Calculated properties

Within r2SCAN meta-GGA, niobium (space group Im-3m, cubic) is found to have a volume of 18.0 A^3/atom. In the lab, it shows a volume of 18.07 Å³/atom (diffraction).

Within PET-OMat-S (machine-learned potential), aluminum-site bismuth (site 3 of 3) in WAl₅ (space group P6₃22, hexagonal) (substituted fraction x = 1/30) is found to have a substitutional energy of 2.92 eV.

Within DFT (PBEsol), the (11-20) Pt₂NiSi₄ surface (space group R-3m, rhombohedral) (slab thickness = 9.4 Å) is found to have a WF of 4.97 eV.

Within DFT-LDA, Ag₄CdGe₂S₇ (space group Cc, monoclinic) (remark: doubtful: it includes the strain energy of another functional's geometry) is found to have a formation enthalpy of -0.32 eV per atom.

Within HSE06 hybrid DFT, a neutral Co-on-Ru antisite (site 2 of 2) in Ru3CoNi2Al6 (space group I4/mmm) (24-atom cell) is found to have a mean density of states in a window of roughly ±0.4 eV centred on E_F of 0.207 states/eV per atom.

Within HISS, CaC4O4 (space group I41/amd) is found to have a theoretical smallest valence-to-conduction band gap at the same k-point of 6.367 eV.

Within r2SCAN-L, a neutral copper vacancy defect in NiCuAl₄ (space group P-3m1, trigonal) (24-atom supercell, referenced to the pure elements) (remark: doubtful: it includes the strain energy of another functional's geometry) is found to have a formation energy E_f of 0.89 eV.

Within MACE-MPA-0 (machine-learned potential), the (010) Co₃PdNi₆ surface (space group P2₁/m, monoclinic) (slab thickness = 7.0 Å) is found to have a surface energy of 2.33 J m-2.